{"compound": "W2BiEuO9", "space_group": "Pnma", "method": "RPBE", "lattice constant a [Å]": 33.393, "b lattice parameter [Å]": 5.795, "unit cell dimension c [Å]": 4.099, "measured": "a = 32.295, b = 5.652, c = 3.985 Å (293 K, diffraction, on the paper's own axes)"}
{"compound": "KB6", "space_group": "Pm-3m", "method": "r2SCAN+D3", "formation energy from the elements [eV atom⁻¹]": -0.08}
{"compound": "ZnNa2Ge2Se6", "space_group": "I4/mcm", "method": "B3LYP", "computed minimum direct band gap [eV]": 2.91}
{"compound": "Th2S3", "space_group": "Pnma", "method": "HSE06+D3", "computed energy gap [eV]": 0.00}
{"compound": "antifluorite Na2Se", "space_group": "Fm-3m", "method": "DFT-LDA", "formation energy from the elements [eV atom⁻¹]": -1.08, "measured": "formation enthalpy = -343 kJ/mol (reaction calorimetry in liquid ammonia)"}
{"compound": "zircon-type VYbO4", "method": "revPBE", "lattice constant a [Å]": 7.214, "unit cell dimension c [Å]": 6.338, "measured": "a = 7.034, c = 6.243 Å (tetragonal)"}
{"compound": "half-Heusler CdLiP", "method": "HSE06+D3", "computed minimum direct band gap [eV]": 1.66, "measured": "band gap = 1.3 eV (half-Heusler)"}
{"compound": "rock-salt EuTe", "method": "r2SCANh", "computed energy gap [eV]": 1.00, "measured": "optical gap = 2.0 eV (NaCl structure, 300 K, absorption edge, optical absorption)"}
{"compound": "zinc-blende CdTe", "method": "B3LYP", "remark": "without LO-TO splitting", "top zone-centre optical mode [cm-1]": 126, "measured": "highest zone-centre phonon = 141 cm⁻¹ (Raman scattering)"}
{"compound": "HoFeO3", "space_group": "Pnma", "method": "DFT (PBE)", "remark": "in its own antiferromagnetic order; 4f moments left out", "magnetization M [μB/atom]": 0.00, "measured": "saturation moment per atom = 0.0082 μB (orthoferrite, in a saturating field, weak ferromagnetic moment of canted antiferromagnet)"}
{"compound": "MgBr2", "space_group": "P-3m1", "method": "PBE0", "V/N [Å³ per atom]": 30.7}
{"compound": "cubic Rb2S", "method": "r2SCAN+D4", "lattice constant a [Å]": 7.745, "measured": "a = 7.65 Å"}
{"compound": "grossular (Al2Ca3Si3O12)", "method": "vdW-DF2", "formation energy from the elements [eV atom⁻¹]": -3.31, "measured": "formation enthalpy = -6632.8 kJ/mol (grossular, 298 K, calorimetry)"}
{"compound": "YAP (AlYO3)", "method": "r2SCAN0", "optical permittivity ε_opt": 3.56, "measured": "electronic permittivity = 3.625 (orthorhombic distorted perovskite (Pbnm), single crystal, along b, 300 K, spectroscopic ellipsometry)"}
{"compound": "fluorite-type SrCl2", "method": "optB88-vdW", "C33 [GPa]": 74.2, "C44 [GPa]": 9.2, "C66 [GPa]": 9.2, "measured": "C44 = 9.72 GPa"}
{"compound": "h-InTbO3", "method": "r2SCAN+D3", "remark": "4f levels left out", "computed minimum direct band gap [eV]": 2.81}